DFT results

SrPb3Te4 in Pm-3m; DFT-HSE06; theoretical VBM–CBM gap: 1.28 eV
w-boron nitride in P63mc, +1.6% biaxial strain in the (11-20) plane, other dimensions held; DFT-PBEsol; theoretical VBM–CBM gap: 4.93 eV; vs measured: unstrained BN (phase not stated): band gap = 6.4 eV (300 K, indirect)
hexagonal diamond Si in P63/mmc, -1.5% biaxial strain in the (10-10) plane; B3LYP; theoretical VBM–CBM gap: 1.40 eV; vs measured: unstrained Si (4-layer polytype, P63/mmc): band gap = 1.2 eV (optical transmission)
AlBP2 in P3m1; GW (G₀W₀@PBE); theoretical VBM–CBM gap: 1.11 eV
lanthanum oxyselenide in P-3m1; DFT-PBE; theoretical VBM–CBM gap: 2.45 eV
lead(II) chloride in Fm-3m; HSE06@PBE; theoretical VBM–CBM gap: 4.29 eV; vs measured: PbCl2 (Pnma): band gap = 4.86 eV (probably a direct gap, at an unstated temperature, from optical spectra, on microcrystals embedded in NaCl)
In2GaP3 in I-4m2; SCAN; theoretical VBM–CBM gap: 1.21 eV
lithium oxide in Fm-3m, -2% biaxial strain in the (001) plane; mBJ; theoretical VBM–CBM gap: 7.66 eV; vs measured: unstrained Li2O (Fm-3m): band gap = 8.0 eV